{"formula": "H1 Na1 O4 Se1", "sg": "No. 14", "xc": "DFT-r2SCAN", "depth of the self-trapped hole's level [eV]": 3.16, "hole self-trapping energy [eV]": 1.20}
{"formula": "LaCuSnSb", "sg": "P4/nmm", "case": "(001) surface", "xc": "learned potential, on a structure that it relaxed and DFT didn't", "adsorption energy of H by a learned potential, on a structure that it relaxed and DFT didn't [eV]": -0.21, "adsorption energy of CH3 by a learned potential, on a structure that it relaxed and DFT didn't [eV]": 0.49, "adsorption energy of H less that of CH3 by a learned potential, on a structure that it relaxed and DFT didn't [eV]": -0.70}
{"formula": "Pd-terminated Pd/Rh bilayer on Ir(111) at an imposed strain ε = −2%", "xc": "RPBE with the computational hydrogen electrode", "overpotential of oxygen reduction [V]": 0.509}
{"formula": "Heusler Co2FeGe(110) surface", "sg": "No. 225", "xc": "learned potential, on a structure that it relaxed and DFT didn't", "adsorption energy of H by a learned potential, which relaxed the structure [eV]": -0.70, "adsorption energy of N by a learned potential, which relaxed the structure [eV]": -0.36, "adsorption energy of H less that of N by a learned potential, which relaxed the structure [eV]": -0.35}
{"formula": "Ni2ZrGa", "sg": "P63/mmc", "xc": "DFT-r2SCAN", "formation energy [eV/atom]": -0.6}
{"formula": "Sb in GaN", "xc": "VASP (PBE)", "level above the valence edge [eV]": 0.7222, "barrier to hole capture [eV]": 0.221, "luminescence energy [eV]": 2.31, "radiative electron capture coefficient [10⁻¹³ cm³/s]": 2.98}
{"formula": "Br6 Hf1 Li2", "sg": "No. 162", "xc": "r²SCAN+rVV10", "magnetic moment [μB/atom]": 0.0}
{"formula": "Pb1 Te3", "sg": "No. 140", "xc": "r²SCAN+rVV10", "magnetic moment [μB/atom]": 0.0}
{"formula": "La1 O5 Si1 Tm1", "sg": "No. 15", "xc": "DFT-r2SCAN", "remark": "4f moments left out", "magnetic moment [μB/atom]": 0.0}
{"formula": "Ag2 Cl4 Zn1", "sg": "No. 70", "xc": "DFT-HSE06", "computed band gap [eV]": 3.5}
{"formula": "Ga2 La1", "sg": "No. 191", "xc": "DFT-PBE", "formation energy [eV/atom]": -0.7, "lab value": "formation enthalpy = -207 kJ/mol (298.15 K, liquid gallium solution calorimetry)"}
{"formula": "C1 Ca1 N2", "sg": "No. 166", "xc": "DFT-HSE06", "formation energy [eV/atom]": -0.9, "lab value": "formation enthalpy = -83.8 kcal/mol (298 K)"}